DFT results

CsRbNa2SeS (Pmm2) by HSE06 -> volume 31.0 Å³/atom
ilmenite CdSnO3 (R-3), R-3 order with 25% unlike pairs by PBEsol -> volume 13.0 Å³/atom
Hg2ZnSeTe2 (P3m1) by MACE-MPA-0 (machine-learned potential) -> volume 32.5 Å³/atom
Cs2BaF4 (I4/mmm) by mBEEF -> volume 27.8 Å³/atom
HgCu5 (P-62m) by PET-MAD-S 1.6 (machine-learned potential) -> volume 13.1 Å³/atom
C6H10Cl4N4Pd (P-1) by HSE06+D3 -> volume 12.8 Å³/atom
Sc2Zr3Co2 (C2/m), at 3 GPa by PBEsol -> volume 18.3 Å³/atom
ZrZnPbAl (Pmmm), (001) biaxial strain, ε = -2.4% by GAM -> volume 19.3 Å³/atom
Hg3SSe2 (P3m1) by PBEsol -> volume 27.8 Å³/atom
α-MoO3 (Pnma), +0.8% biaxial strain in the (010) plane by rev-vdW-DF2 -> volume 12.9 Å³/atom; vs expt.: unstrained MoO3 (Pnma): volume 12.69 Å³/atom (diffraction)
BaZn2Bi2 (I4/mmm), +1% axial strain in the [110] direction by BEEF-vdW -> volume 30.1 Å³/atom
La2Cu2AlGa5 (Amm2), -1.2% axial strain in the [001] direction by r²SCAN -> volume 19.1 Å³/atom